Calculated properties

Experimentally, BaMn2P2 (ThCr2Si2-type tetragonal, I4/mmm) has an ordered moment of 4.2 μB (powder, for Mn, neutron diffraction). Within PBEsol, BaMn2P2 [I4/mmm] is found to have a near-Fermi-level density of states (DOS, window half-width ≈ 0.2 eV) of 0.631 states/eV per atom, a degree of spin polarisation around EF of -38.11 % and a highest spin magnetic moment among all atomic sites of 1.368 Bohr magnetons.
Within r2SCAN, a (0 1 0)-oriented surface of ordered TiSi₀.₅Ge₀.₅ [C2/m, #12] (5.4 Å thick film) is found to have a near-Fermi-level density of states (DOS, window half-width ≈ 0.2 eV) of 0.825 states/eV per atom.
Within PBE, Ni₂Ge [P6₃/mmc, #194] is found to have a near-Fermi-level density of states (DOS, window half-width ≈ 0.2 eV) of 0.594 states/eV per atom.
Within BLYP, a (101̄0)-oriented surface of CoAg [R3̄m, #166] (5.4 Å thick film) is found to have a near-Fermi-level density of states (DOS, window half-width ≈ 0.2 eV) of 1.178 states/eV per atom, a degree of spin polarisation around EF of -74.94 % and a highest spin magnetic moment among all atomic sites of 1.818 Bohr magnetons.
Within PBE, a (0 1 0)-oriented surface of YTaSi₂ [Pmc2₁, #26] (15.9 Å thick film) is found to have a near-Fermi-level density of states (DOS, window half-width ≈ 0.2 eV) of 0.481 states/eV per atom.
Within PBEsol, TaW3 [Fm-3m] is found to have a near-Fermi-level density of states (DOS, window half-width ≈ 0.2 eV) of 0.388 states/eV per atom and a mean Fermi velocity ⟨vF⟩ of 7.772 10⁵ m/s.
Within r2SCAN, the (100) surface of TaWMo [Fmm2] (7.9 Å film) is found to have a near-Fermi-level density of states (DOS, window half-width ≈ 0.2 eV) of 0.914 states/eV per atom.
Within PW91, the (100) surface of Co2HfSi2 [I4/mmm] (3.7 Å film) is found to have a near-Fermi-level density of states (DOS, window half-width ≈ 0.2 eV) of 0.872 states/eV per atom.
A (1 0 0)-oriented surface of theta-Al₂Cu (12.0 Å thick film) was studied in LDA, where its near-Fermi-level density of states (DOS, window half-width ≈ 0.2 eV) equals 0.378 states/eV per atom.
A (0 1 0)-oriented surface of ordered Hf₀.₅Ti₀.₅Si [P2₁/m, #11] (3.7 Å thick film) was studied in PBEsol, where its near-Fermi-level density of states (DOS, window half-width ≈ 0.2 eV) equals 0.745 states/eV per atom.
A (112̄0)-oriented surface of NiTeSe [P3m1, #156] (9.2 Å thick film) was studied in LDA, where its near-Fermi-level density of states (DOS, window half-width ≈ 0.2 eV) equals 0.526 states/eV per atom.
Within LDA (VWN), a (1 1 0)-oriented surface of bcc Ta (11.6 Å thick film) is found to have a near-Fermi-level density of states (DOS, window half-width ≈ 0.2 eV) of 1.393 states/eV per atom.
A (0 0 1)-oriented surface of fcc Ag (12.0 Å thick film) was studied in LDA, where its near-Fermi-level density of states (DOS, window half-width ≈ 0.2 eV) equals 0.253 states/eV per atom.
The (11-20) surface of TiTaAlC [P-3m1] (7.7 Å film) was studied in PBE, where its near-Fermi-level density of states (DOS, window half-width ≈ 0.2 eV) equals 0.625 states/eV per atom.
Within PBE, a (1 0 0)-oriented surface of VReSi₄ [C2/m, #12] (3.9 Å thick film) is found to have a near-Fermi-level density of states (DOS, window half-width ≈ 0.2 eV) of 1.394 states/eV per atom.
Within PBE, a (112̄0)-oriented surface of CoCu [P6̄m2, #187] (7.5 Å thick film) is found to have a near-Fermi-level density of states (DOS, window half-width ≈ 0.2 eV) of 1.046 states/eV per atom, a degree of spin polarisation around EF of -70.67 % and a highest spin magnetic moment among all atomic sites of 1.836 Bohr magnetons.